| Formula | Symmetry | System | Method | Remark | Mean atomic volume [Å^3/atom] | experiment |
|---|---|---|---|---|---|---|
| monoclinic ordered In$_{0.5}$Ga$_{0.5}$P$_{0.5}$As$_{0.5}$ | Pm | biaxially strained by -1.2% in the (100) plane | LDA | - | 23.0 | - |
| rock-salt zinc telluride | Fm$\bar{3}$m | - | GGA-PBEsol | - | 22.7 | ZnTe (F-43m): volume = 28.22 Å³/atom (diffraction) |
| orthorhombic Fe4ZnB4Si | Cmmm | spins alternating (001) planes | GGA-PBEsol | - | 8.6 | - |
| rock-salt aluminum antimonide | - | - | revPBE+D3(BJ) | - | 22.4 | AlSb (F-43m): volume = 28.86 Å³/atom (diffraction) |
| monoclinic GaAl$_2$N$_2$P | P2$_1$ | ε_[100] = +3%, uniaxial | PBEsol+D3 | - | 13.5 | - |
| tetragonal Pb$_2$SnTiO$_6$ | P4/mmm | - | GGA-PBEsol | - | 12.8 | - |
| trigonal ordered ZnS$_{0.5}$Se$_{0.5}$ | P3m1 | biaxially strained by -1.5% in the (0001) plane | GGA-PBEsol | - | 20.4 | - |
| orthorhombic LaAu | Cmcm | biaxially strained by +0.5% in the (001) plane | PET-OMat-S (machine-learned potential) | - | 28.1 | - |
| tetragonal Bi$_2$ScAlO$_6$ | P4/mmm | - | SevenNet-l3i5 (machine-learned potential) | - | 12.2 | - |
| monoclinic ordered Mg$_{0.5}$Zn$_{0.5}$O | Cm | ε_[100] = +2%, uniaxial | rigid-ion Morse (force field) | - | 11.9 | - |
| hexagonal ReSTe | P6$_3$mc | - | vdW-DF2 | doubtful: it relaxed to a cell whose proportions differ from the given one's by over 8% | 24.8 | ReSTe (F-43m): volume = 21.11 Å³/atom (296 K, diffraction) |
| cubic ordered RbBr$_{0.75}$Cl$_{0.25}$ | Pm$\bar{3}$m | - | PET-OMAD-S (machine-learned potential) | - | 38.9 | - |